Q: What does r2SCAN give for the cubic Ca2AgIn(110) surface (Fm-3m) (7.9 Å film)?
A: The DOS within ~0.2 eV of EF is 0.711 states/eV per atom.

Q: What does PBEsol give for the (001) surface of TmAu2 (I4/mmm) (9.0 Å film)?
A: The DOS within ~0.2 eV of EF is 3.750 states/eV per atom, the electron spin polarization in an energy window around EF is -91.62 % and the max. atomic spin moment ms is 1.336 μ_B.

Q: What does rVV10 give for Zn substituting for In in InGa7Se6S2 (P3m1) (1 in 4) (remark: doubtful: the moment doesn't fit the electron count, so bands are partly filled on this k-mesh)?
A: The total spin magnetic moment of the cell is 0.695 μ_B and the max. atomic spin moment ms is 0.046 μ_B.

Q: What does HSE06 give for orthorhombic HfTi2GeO8 (Immm)?
A: The theoretical electronic band gap is 3.52 eV.

Task: estimate the LDA result for orthorhombic K2PdTe2 (Immm) (remark: doubtful: the gap is so narrow that the bands may be inverted).
Answer: effective mass of electrons 0.34 m0

Q: What does r2SCAN give for a neutral Ta-on-Mo antisite (next to 3 C and 3 N) in Ta2Mo2CN3 (P3m1) (32-atom cell, from the pure elements) (remark: doubtful: the cells may differ in a second way, such as a distortion that only some of them made, so their differences needn't come from the stated change)?
A: The E_f is -0.94 eV.

Task: estimate the PBEsol result for the Cd_Zn defect (4-fold site) in tetragonal Y2AgZn3Ga4 (P-4m2) (1 in 12).
Answer: substitutional energy 0.24 eV

Task: estimate the GW (G₀W₀@r²SCAN) result for an ultrathin sheet of orthorhombic BSe (Fmm2) (1 layer).
Answer: theoretical min. direct gap 5.218 eV

Task: estimate the LDA result for orthorhombic TaIrCu2Ni2 (Imm2).
Answer: DOS within ~0.4 eV of EF 0.741 states/eV per atom

Q: What does PBEsol give for the tetragonal Sr4YTe5(110) surface (I4/m) (14.5 Å film)?
A: The E_vac − EF is 2.31 eV.

Task: estimate the SCAN+rVV10 result for a neutral Pt vacancy in Hf6PtSn (Pm-3) (32-atom cell).
Answer: DOS within ~0.4 eV of EF 0.910 states/eV per atom

Task: estimate the r²SCAN+D3(BJ) result for an ultrathin sheet of tetragonal ordered AuBr0.5I0.5 (P4_2cm) (4 layers).
Answer: cleaving energy 0.33 J/m2

Q: What does PET-OMat-S (machine-learned potential) give for triclinic BaAsP2 (P-1)?
A: The E_form is -0.64 eV/atom.

Task: estimate the HSE06 result for the P_S defect (next to 2 La and 4 Y) in rhombohedral La3Y5S8 (R-3m) (1 in 16).
Answer: substitutional energy 0.47 eV

Q: What does PET-OMat-S (machine-learned potential) give for the neutral Si_In defect in hexagonal Zr4InSiC2 (P-6m2) (32-atom cell, from the pure elements)?
A: The E_f is 0.15 eV.

Task: estimate the r²SCAN+D3(BJ) result for the neutral Pt_Se defect (site 3 of 6) in trigonal TiPt4S4Se6 (P3m1) (45-atom cell).
Answer: DOS within ~0.4 eV of EF 0.181 states/eV per atom

Task: estimate the CAM-B3LYP result for tetragonal SnSi2Ge3 (P-4m2).
Answer: theoretical largest gap near EF 3.141 eV and theoretical E_gap (HOMO-LUMO) 3.141 eV

Q: What does MACE-MPA-0 (machine-learned potential) give for hexagonal GdGa2 (P6/mmm)?
A: The atomic volume is 21.6 Å^3/atom.
In the lab, it shows a volume of 21.30 Å³/atom (diffraction).

Task: estimate the MS0 result for Mg2Pd3Sn (P-3m1).
Answer: theoretical electronic band gap 0.00 eV

Q: What does MACE-MPA-0 (machine-learned potential) give for monoclinic Fe2Pd8Al (C2/m)?
A: The E_form is -0.27 eV/atom.

Q: What does HSE06 give for the monoclinic Sb6S2Te7(110) surface (C2/m) (8.2 Å film)?
A: The electron affinity (EA) is 4.27 eV.

Q: What does PBEsol give for the hexagonal Zr2PdAl3(10-10) surface (P6_3/mmc) (9.2 Å film)?
A: The E_vac − EF is 3.79 eV.

Task: estimate the r2SCAN result for orthorhombic GaAl3P2As2 (Amm2).
Answer: theoretical electronic band gap 1.55 eV

Q: What does PET-MAD-S 1.6 (machine-learned potential) give for CsCuSe (Cmcm)?
A: The atomic volume is 36.8 Å^3/atom.